* LiAgF₂ (space group I4̄2d), (110) facet, 3.7 Å thick film: HSE06@PBE VBM depth below vacuum 7.7 eV
* CdSn₅S₆ (space group Pm), neutral cadmium antisite on the tin site (site 3 of 5), 24-site supercell, all Δμ = 0 relative to the elemental phases: DFT (LDA) (remark: doubtful: it includes the strain energy of another functional's geometry) defect formation energy 0.5 eV
* Bi7Sb (space group R-3m), far pair: DFT-r2SCAN (remark: doubtful) density of states within about 0.4 eV of the Fermi energy 0.131 states/eV per atom
* monoclinic NaOH (space group P21/m), (010) surface, 8.4 Å film: DFT-PBEsol electron affinity 1.5 eV
* MgCd₂Cl₆ (space group P3̄1m): revPBE+D3(BJ) electron effective mass m* 0.43 m_e
* PbSi₅Ge₆ (space group Cm): DFT-r2SCAN formation enthalpy 0.1 eV atom⁻¹
* orthorhombic GeS (space group Pnma), sheet, 1-layer: PBE0@PBE theoretical minimum direct band gap 3.157 eV; vs observed: bulk GeS (Pnma): smallest direct gap = 1.7 eV (single crystal, 20 K, photoreflectance)
* alpha-V₂O₅ (space group Pmmn): DFT-HSE06 theoretical minimum direct band gap 3.600 eV; vs observed: smallest direct gap = 2.3 eV (powder, diffuse reflectance)
* Co₂B (space group I4/mcm), substitutional selenium on the boron site, 1/8 substitution: DFT (LDA) density of states within about 0.4 eV of the Fermi energy 1.118 states/eV per atom, DOS spin polarization near E_F -45.88 %, total spin moment per cell 13.5 Bohr magnetons, largest atomic spin magnetic moment 0.978 Bohr magnetons
* Zr₂CN (space group R3̄m), substitutional sulfur on the nitrogen site, 1/7 substitution: DFT-PBEsol energy of substitution 1.6 eV
* cubic perovskite CaTiO₃, neutral calcium monovacancy, cell size N_atoms = 40: DFT-PBE theoretical widest DOS gap near the Fermi level E_F 2.073 eV, theoretical E_LUMO − E_HOMO 0.000 eV; vs observed: undoped CaTiO3 (orthorhombic, Pnma): band gap = 3.6 eV
* FeCl₂ (space group R3̄m), sheet, 1-layer: DFT-PBE (remark: doubtful: it includes the strain energy of another functional's geometry) formation enthalpy -0.8 eV atom⁻¹